1. beta-silicon nitride [P6_3/m], under uniaxial strain of -2% in the [0001] direction: HSE06 hybrid DFT computed direct band gap 6.308 eV [experiment: unstrained Si3N4 (Fd-3m): band gap 4.85 eV (powder, soft X-ray emission and absorption)]
2. magnesium metagermanate [P2_1/m], +3.6% biaxial strain parallel to (001): SevenNet-0+D3(BJ) (machine-learned potential) total energy per atom referenced to zero strain 21.40 meV atom⁻¹, average in-plane stress (σxx + σyy)/2 (tensile > 0) 7.758 GPa
3. Cd2AsI [I-42d]: r2SCAN meta-GGA (remark: without LO-TO splitting) highest-frequency Γ mode without LO–TO splitting 246 cm⁻¹
4. BaHSI [P6_3mc]: r2SCAN meta-GGA total (electronic + ionic) dielectric constant 6.5
5. anti-ReO3 copper nitride, under uniaxial strain of +1.5% in the [111] direction: r2SCAN meta-GGA (remark: without LO-TO splitting) highest-frequency Γ mode without LO–TO splitting 671 cm⁻¹ [experiment: Cu3N (cubic anti-ReO3, Pm-3m): highest zone-centre phonon 629.1 cm⁻¹ (film, FTIR reflectivity and transmissivity)]
6. yttrium oxychloride [R-3m]: PBEsol+D3(BJ) enthalpy of formation -3.28 eV per atom [experiment: YOCl (P4/nmm): formation enthalpy -1005 kJ/mol, or -3.472 eV/atom (powder, 298 K, solution calorimetry in 4 N HCl)]
7. Ga2NP [R3m], +3% biaxial strain in the (0001) plane: BEEF-vdW frequency of the lowest Γ-point optical mode (negative values denote imaginary frequencies) 68.15 cm⁻¹
8. AlGa4N3O3 [Pmm2]: MS0 mean atomic volume 12.1 Å³/atom